First-principles data

formula, space group, system, functional, remark, atomic volume [Å^3/atom], experiment
LiNbO3-type LiTaO3, -, -1.5% equibiaxial strain in (0001), PET-OMat-S (machine-learned potential), -, 11, unstrained LiTaO3 (R3c): volume 10.56 Å³/atom (diffraction)
CsKMgSe2, No. 115, -, PET-OMAD-S (machine-learned potential), -, 33, -
BaPbOS, No. 160, -2% uniaxial strain parallel to [0001], MACE-MPA-0 (machine-learned potential), -, 25, -
half-Heusler MnPtSn, No. 216, -, r2SCAN, -, 20, volume 20.48 Å³/atom (diffraction)
CaSe2, No. 139, -, rVV10, -, 27, -
AgNbS3, No. 161, +2.4% uniaxial strain parallel to [1-100], PBEsol, -, 20, -
ScVW, Imma, -, LDA, doubtful, 17, -
WMoIr2Co4, No. 38, -, PET-OMat-S (machine-learned potential), -, 13, -
V4CP2, No. 189, -1.5% uniaxial strain parallel to [11-20], PET-OMAD-S (machine-learned potential), -, 11, -
MgCrZn4, No. 186, -, PBE, -, 16, -
Cu4Ag2GaSn, Amm2, +1% biaxial strain in the (010) plane, MACE-MPA-0 (machine-learned potential), -, 15, -
ZnCdPbO3, No. 99, 3 GPa, LDA, -, 14, -